DFT results

When orthorhombic barium chloride (Pnma) is calculated with PBE+D3(BJ), the V/N is 29.0 Å^3/atom. In experiments on it, the volume is 29.24 Å³/atom (diffraction). When Pb2SnS2Te (Immm) is calculated with PET-OMat-S (machine-learned potential), the V/N is 29.0 Å^3/atom. We ran DFT-r2SCAN on B1 strontium selenide (under an applied pressure of 8 GPa) and found that its V/N is 27.1 Å^3/atom. As measured, SrSe (Fm-3m) at ambient pressure has a volume of 30.23 Å³/atom (diffraction). When half-Heusler ZrCoBi is calculated with PET-OMAD-S (machine-learned potential), the V/N is 19.3 Å^3/atom. We ran PET-OMAD-S (machine-learned potential) on InGa3N4 (P3m1) (-0.5% biaxial strain in the (0001) plane) and found that its V/N is 12.3 Å^3/atom. We ran DFT-PBEsol on ZnMnSeTe (R-3m) (ferromagnetic (10-10) planes stacked antiferromagnetically) and found that its V/N is 21.0 Å^3/atom. When TiSi3C4 (P3m1) (-3% uniaxial strain parallel to [11-20]) is calculated with GFN1-xTB (tight binding), the V/N is 11.2 Å^3/atom. We ran DFT-PBE on TiVO4 (Pmn2_1) and found that its V/N is 11.5 Å^3/atom.